First-principles data

ZrCu2Ga in Fm-3m (-1.5% uniaxial strain along [111]) was studied in r²SCAN, where its a-axis length equals 6.168 angstrom, its theoretical density equals 8.153 g cm⁻³, its nearest-neighbor distance averaged over all atoms equals 2.624 angstrom, its minimum distance from Zr to its nearest neighbors equals 2.660 angstrom, its longest Zr–X distance (X = first-shell neighbor) equals 2.675 angstrom and its average lateral strain equals 0.460 %.
Within r²SCAN, NaAg3ZrSe4 in No. 215 is found to have an a-axis length of 6.315 angstrom, a theoretical density of 4.971 g cm⁻³ and a nearest-neighbor distance averaged over all atoms of 2.639 angstrom.
Within r²SCAN, MgGaAlSeSTe2 in P1 (+1.5% biaxial strain in the (010) plane) is found to have an a-axis length of 6.010 angstrom, a cell parameter along the b axis of 5.916 angstrom, a c of 6.953 angstrom, a theoretical density of 4.020 g cm⁻³, a nearest-neighbor distance averaged over all atoms of 2.435 angstrom and a longest Ga–X distance (X = first-shell neighbor) of 2.623 angstrom.
molybdenum diphosphide in No. 12 was studied in r²SCAN, where its a-axis length equals 8.478 angstrom, its cell parameter along the b axis equals 3.170 angstrom, its c equals 7.491 angstrom, its theoretical density equals 5.970 g cm⁻³, its nearest-neighbor distance averaged over all atoms equals 2.391 angstrom and its conventional-cell β equals 119.2 deg. When MoP2 (C2/m) is measured, c = 7.472 Å (X-ray diffraction, on the paper's own axes).
Within r²SCAN, SnC in P42/mnm (-0.5% uniaxial strain along [001]) is found to have an a-axis length of 6.156 angstrom, a c of 3.548 angstrom, a theoretical density of 6.458 g cm⁻³, a nearest-neighbor distance averaged over all atoms of 2.154 angstrom, a minimum distance from C to its nearest neighbors of 2.154 angstrom and a longest C–X distance (X = first-shell neighbor) of 2.214 angstrom.
Within r²SCAN, In3Ga2AsSb4 in R3m is found to have an a-axis length of 4.456 angstrom, a c of 54.63 angstrom, a theoretical density of 5.546 g cm⁻³ and a nearest-neighbor distance averaged over all atoms of 2.668 angstrom.
MnNi2Al in Fm-3m was studied in r²SCAN, where its a-axis length equals 5.765 angstrom, its theoretical density equals 6.910 g cm⁻³ and its nearest-neighbor distance averaged over all atoms equals 2.496 angstrom. Experiment gives it a = 5.818 Å (powder, X-ray diffraction).
Within r2SCAN+D3(BJ), HfZr2S6 in No. 12 is found to have an a-axis length of 13.31 angstrom, a cell parameter along the b axis of 3.658 angstrom, a c of 8.627 angstrom, a theoretical density of 4.515 g cm⁻³, a nearest-neighbor distance averaged over all atoms of 2.549 angstrom and a conventional-cell β of 104.4 deg.
Within HSE06+D3, sulfur in No. 154 is found to have an a-axis length of 8.021 angstrom, a c of 4.322 angstrom, a theoretical density of 1.990 g cm⁻³, a nearest-neighbor distance averaged over all atoms of 2.041 angstrom, a minimum distance from S to its nearest neighbors of 2.039 angstrom and a longest S–X distance (X = first-shell neighbor) of 2.045 angstrom. Measurements on S (S8 molecular solid, Fddd) find a density of 2.07 g/cm³ (298 K).
Within r²SCAN, RhCuTe4 in No. 10 (-1.6% axial strain in the [100] direction) is found to have an a-axis length of 5.325 angstrom, a cell parameter along the b axis of 3.987 angstrom, a c of 7.204 angstrom, a theoretical density of 7.349 g cm⁻³, a nearest-neighbor distance averaged over all atoms of 2.624 angstrom and a minimum distance from Cu to its nearest neighbors of 2.586 angstrom.
Y3Au2In in P4/mmm was studied in r²SCAN, where its a-axis length equals 3.614 angstrom, its c equals 11.15 angstrom, its theoretical density equals 8.843 g cm⁻³, its nearest-neighbor distance averaged over all atoms equals 3.116 angstrom, its minimum distance from Au to its nearest neighbors equals 3.071 angstrom and its longest Au–X distance (X = first-shell neighbor) equals 3.145 angstrom.
pyrite-type tin dioxide (-0.5% axial strain in the [111] direction) was studied in HSE, where its a-axis length equals 5.083 angstrom, its theoretical density equals 7.623 g cm⁻³, its nearest-neighbor distance averaged over all atoms equals 2.073 angstrom, its minimum distance from Sn to its nearest neighbors equals 2.070 angstrom, its longest Sn–X distance (X = first-shell neighbor) equals 2.080 angstrom and its average lateral strain equals 0.139 %. When unstrained SnO2 (tetragonal, P42/mnm) is measured, the density is 7 g/cm³.
Within r²SCAN, Ag3AsSe4 in No. 215 is found to have an a-axis length of 5.938 angstrom, a theoretical density of 5.666 g cm⁻³ and a nearest-neighbor distance averaged over all atoms of 2.485 angstrom.
Within HSE06+D3, xenon difluoride in No. 139 is found to have an a-axis length of 4.395 angstrom, a c of 7.154 angstrom, a theoretical density of 4.068 g cm⁻³, a nearest-neighbor distance averaged over all atoms of 1.995 angstrom, a minimum distance from F to its nearest neighbors of 1.995 angstrom and a longest F–X distance (X = first-shell neighbor) of 1.995 angstrom. In the lab, it shows a = 4.315, c = 6.99 Å (diffraction) and a density of 4.32 g/cm³ (tetragonal, calculated from crystal structure).
PbCd4TeSe4 in No. 8 was studied in r²SCAN (remark: doubtful: two programs disagree under PBEsol), where its a-axis length equals 22.96 angstrom.
Within r²SCAN, ScW5 in No. 10 is found to have an a-axis length of 4.490 angstrom, a cell parameter along the b axis of 4.525 angstrom, a c of 5.333 angstrom, a theoretical density of 16.28 g cm⁻³, a nearest-neighbor distance averaged over all atoms of 2.725 angstrom and a mean interatomic distance between scandium and its 14 nearest neighbouring atoms of 2.966 angstrom.
Within rVV10, copper(I) dicyanamide in No. 63 is found to have an a-axis length of 3.443 angstrom, a cell parameter along the b axis of 5.881 angstrom, a c of 15.91 angstrom, a theoretical density of 2.672 g cm⁻³ and a nearest-neighbor distance averaged over all atoms of 1.300 angstrom. Experimentally, it has a = 3.563, b = 6.111, c = 15.259 Å (293 K, powder X-ray diffraction, on the paper's own axes).
Ba4SbICl4 in Cm (+1.5% uniaxial strain along [010]) was studied in r²SCAN, where its a-axis length equals 19.06 angstrom, its cell parameter along the b axis equals 5.006 angstrom, its c equals 8.226 angstrom, its theoretical density equals 3.979 g cm⁻³, its nearest-neighbor distance averaged over all atoms equals 3.205 angstrom and its minimum distance from Ba to its nearest neighbors equals 3.054 angstrom.
copper indium telluride in No. 160 was studied in r²SCAN, where its a-axis length equals 4.394 angstrom, its c equals 21.73 angstrom, its theoretical density equals 5.944 g cm⁻³ and its nearest-neighbor distance averaged over all atoms equals 2.645 angstrom. In the lab, CuInTe2 (chalcopyrite, I-42d) shows a density of 6.1 g/cm³.
Within r²SCAN, Ca3Ga2O6 in No. 139 (pressurized to 3 GPa) is found to have an a-axis length of 3.743 angstrom, a c of 18.80 angstrom, a theoretical density of 4.484 g cm⁻³, a nearest-neighbor distance averaged over all atoms of 1.989 angstrom, a minimum distance from Ga to its nearest neighbors of 1.848 angstrom and a longest Ga–X distance (X = first-shell neighbor) of 1.911 angstrom.
Within r²SCAN, RhCu2In in No. 123 (-1.2% axial strain in the [001] direction) is found to have an a-axis length of 3.812 angstrom, a c of 3.889 angstrom, a theoretical density of 10.13 g cm⁻³, a nearest-neighbor distance averaged over all atoms of 2.695 angstrom, a minimum distance from Cu to its nearest neighbors of 2.695 angstrom and a longest Cu–X distance (X = first-shell neighbor) of 2.723 angstrom.
Ge3Si6C in No. 160 was studied in r²SCAN, where its a-axis length equals 3.762 angstrom, its c equals 46.24 angstrom, its theoretical density equals 3.503 g cm⁻³ and its nearest-neighbor distance averaged over all atoms equals 2.241 angstrom.
Within r2SCAN+rVV10, ZrSnS2Se2 in C2/m is found to have an a-axis length of 6.453 angstrom, a cell parameter along the b axis of 3.727 angstrom, a c of 12.07 angstrom, a theoretical density of 4.940 g cm⁻³, a nearest-neighbor distance averaged over all atoms of 2.634 angstrom and a mean interatomic distance between zirconium and its 6 nearest neighbouring atoms of 2.679 angstrom.
Within r²SCAN, Zn2SSe in No. 5 is found to have an a-axis length of 5.528 angstrom, a cell parameter along the b axis of 5.526 angstrom, a c of 5.527 angstrom, a theoretical density of 4.756 g cm⁻³, a nearest-neighbor distance averaged over all atoms of 2.373 angstrom and a mean interatomic distance between selenium and its 4 nearest neighbouring atoms of 2.435 angstrom.
Within r²SCAN, TaNbMoP3 in R3 is found to have an a-axis length of 5.715 angstrom, a c of 9.795 angstrom, a theoretical density of 8.319 g cm⁻³ and a nearest-neighbor distance averaged over all atoms of 2.503 angstrom.
monoclinic tungsten trioxide in No. 14 was studied in GGA-PBEsol (remark: doubtful: a label or description may not fit the structure that was computed), where its a-axis length equals 7.630 angstrom. Measurements on it find a = 7.297, b = 7.528, c = 7.68 Å (monoclinic, powder, P21/n setting, XRD Rietveld refinement, on the paper's own axes).
Cd5Sn3Se8 in No. 166 was studied in r²SCAN, where its a-axis length equals 8.236 angstrom, its c equals 20.07 angstrom, its theoretical density equals 6.547 g cm⁻³ and its nearest-neighbor distance averaged over all atoms equals 2.876 angstrom.
Mg3Y6Al2In in No. 71 was studied in r²SCAN, where its a-axis length equals 5.240 angstrom, its cell parameter along the b axis equals 7.427 angstrom, its c equals 15.73 angstrom, its theoretical density equals 4.205 g cm⁻³ and its nearest-neighbor distance averaged over all atoms equals 3.186 angstrom.
Within HSE, Ba2Bi2O2S3 in No. 12 is found to have an a-axis length of 13.70 angstrom, a cell parameter along the b axis of 4.070 angstrom, a c of 9.893 angstrom, a theoretical density of 6.065 g cm⁻³, a nearest-neighbor distance averaged over all atoms of 2.429 angstrom and a conventional-cell β of 125.4 deg.
Within r2SCAN+rVV10, Sn2Ge3SeTe4 in No. 160 is found to have an a-axis length of 4.233 angstrom, a c of 54.47 angstrom, a theoretical density of 6.156 g cm⁻³, a nearest-neighbor distance averaged over all atoms of 2.867 angstrom, a minimum distance from Sn to its nearest neighbors of 2.833 angstrom and a longest Sn–X distance (X = first-shell neighbor) of 3.267 angstrom.
Within r2SCAN+D3(BJ), nickel(II) telluride in No. 166 is found to have an a-axis length of 3.815 angstrom, a c of 19.86 angstrom, a theoretical density of 7.416 g cm⁻³, a nearest-neighbor distance averaged over all atoms of 2.469 angstrom, a minimum distance from Te to its nearest neighbors of 2.469 angstrom and a longest Te–X distance (X = first-shell neighbor) of 2.515 angstrom. In the lab, NiTe (NiAs type, P63/mmc) shows a density of 8.37 g/cm³ (powder, X-ray density).
Within r²SCAN, Ag5Sn in P-62m (-2% biaxial strain in the (0001) plane) is found to have an a-axis length of 5.005 angstrom, a c of 4.918 angstrom, a theoretical density of 10.24 g cm⁻³, a nearest-neighbor distance averaged over all atoms of 2.884 angstrom, a minimum distance from Ag to its nearest neighbors of 2.878 angstrom and a longest Ag–X distance (X = first-shell neighbor) of 2.979 angstrom.